Computed values

Within HSE06 hybrid DFT, Li₂O [Pnma] (biaxially strained by +2.4% in the (001) plane) is found to have a calculated min. direct gap of 7.242 eV.
Within HSE06 hybrid DFT, ZnHgTi2O6 [R3] (+2.4% uniaxial strain along [0001], other dimensions held) is found to have a calculated min. direct gap of 3.942 eV.
HgGa2PbCl4 [C2/m] was studied in r2SCAN+SOC, where its calculated min. direct gap equals 2.314 eV.
ScCu₂InO₄ [P-3m1] was studied in DD-RSH-CAM, where its calculated min. direct gap equals 4.503 eV.
SnSi5N8 [Pm] was studied in HSEsol+SOC, where its calculated min. direct gap equals 4.631 eV.
Ba2SrP2O6 [C2/m] (on the lattice of Ba2SrB2O6) was studied in HSE06 hybrid DFT, where its calculated min. direct gap equals 0.965 eV.
Hf₂TiS₅Se [Cm] (ε_[100] = +3%, uniaxial) was studied in r2SCAN+D3(BJ), where its calculated min. direct gap equals 0.692 eV.
As measured, GaSb (F-43m) has a band gap of 0.75 eV (zincblende, 300 K, direct). Within HSE06 hybrid DFT, zinc-blende GaSb is found to have a calculated min. direct gap of 0.777 eV.
Within HSE06 hybrid DFT, Sr₂NBr [R3m] (cell parameters taken from Ca₂NBr) is found to have a calculated min. direct gap of 2.811 eV.
As measured, ZnTe (F-43m) has a band gap of 2.39 eV (2 K). Within WC, ZnTe [P6422] is found to have a calculated min. direct gap of 0.457 eV.
Cs₃Au₂I [Immm] (ε_[001] = -3%, uniaxial) was studied in HSE06 hybrid DFT, where its calculated min. direct gap equals 3.317 eV, its strain energy equals 1.248 meV atom⁻¹ and its uniaxial stress (tension positive) equals -0.241 GPa.
When ZnAs2 (P21/c) is measured, the band gap is 1.05 eV (a direct gap, at an unstated temperature, from exciton absorption spectra). Within HSEsol+SOC, ZnAs₂ [Pna2₁] is found to have a calculated min. direct gap of 1.854 eV.
Within HSE06 hybrid DFT, Ga₃B₄P₇ [R3m] (cell parameters taken from Ga₃B₄As₇) is found to have a calculated min. direct gap of 1.604 eV.
Within GW (G0W0 from r2SCAN), NaLiHfF₆ [P312] is found to have a calculated min. direct gap of 11.85 eV.
LiIn₃As₂Te₂ [P-4m2] was studied in TASK, where its calculated min. direct gap equals 1.293 eV.
In experiments on In0.8Al0.2P (P63mc), the band gap is 1.8 eV (nanostructure, 300 K, broad cathodoluminescence peak assigned to the shell). ordered In₀.₈Al₀.₂P [I-4m2] was studied in HSE06 hybrid DFT, where its calculated min. direct gap equals 1.780 eV.
BaRhO6I [P312] was studied in DFT (PBEsol), where its calculated min. direct gap equals 1.541 eV.
Measurements on TeO2 (alpha-TeO2 (paratellurite), P41212) find a smallest direct gap of 3.79 eV (powder, diffuse reflectance spectroscopy). TeO2 [Pmc21] was studied in HSE06+D3, where its calculated min. direct gap equals 4.391 eV.
In the lab, ScVO4 (I41/amd) at ambient pressure shows an optical gap of 3.49 eV (77 K, lowest band of the luminescence excitation spectrum). ScVO4 [P2/c] (at 3 GPa) was studied in HSE06 hybrid DFT, where its calculated min. direct gap equals 3.579 eV.
Within vdW-DF2, BaSi₄O₉ [C2] is found to have a calculated min. direct gap of 4.094 eV.
Within vdW-DF-C09, ordered Sn₀.₂₅Si₀.₇₅ [P-4m2] (P = 2 GPa) (remark: doubtful: the gap is so narrow that the bands may be crossed or inverted) is found to have a calculated min. direct gap of 0.449 eV.
Experimentally, unstrained GaN (P63mc) has a band gap of 3.39 eV (bulk). Within DD-PBE0, GaN [R3m] (biaxially strained by -1.6% in the (0001) plane) is found to have a calculated min. direct gap of 3.361 eV.
BiGaSO₆ [P312] was studied in DFT (PBEsol), where its calculated min. direct gap equals 2.395 eV.
As measured, SrS (phase not stated) has a smallest direct gap of 4.83 eV (2 K, at X). Within GW (G0W0 from r2SCAN), SrS [R3m] is found to have a calculated min. direct gap of 4.821 eV.
BaAg₂SiSe₄ [I-42m] was studied in DFT (PBEsol) (remark: doubtful: the gap is so narrow that the bands may be crossed or inverted), where its calculated min. direct gap equals 0.876 eV.
Ba₂ZrGeO₆ [P4/mmm] (cell parameters taken from Ba₂ZrSnO₆) was studied in HSE06 hybrid DFT, where its calculated min. direct gap equals 3.044 eV.
Within evGW0@r2SCAN, InVO₄ [P2/c] (cell parameters taken from InTaO₄) is found to have a calculated min. direct gap of 3.155 eV.
Within DFT (PBEsol), tetragonal Ag₂CdI₄ [I-42m] (biaxially strained by +2.4% in the (100) plane) is found to have a calculated min. direct gap of 1.610 eV.
CdMg₂SeTe₂ [C222] (cell parameters taken from CdMg₂STe₂) was studied in HSE06 hybrid DFT, where its calculated min. direct gap equals 1.757 eV.
Al8P7As [F-43m] was studied in vdW-DF3-opt2, where its calculated min. direct gap equals 1.424 eV.
Within DD-r2SCANH, NaTlI2 [R3m] is found to have a calculated min. direct gap of 4.278 eV.
Within DD-RSH-CAM, Al₂GeSe [I-42d] (biaxially strained by +2% in the (001) plane) is found to have a calculated min. direct gap of 1.897 eV.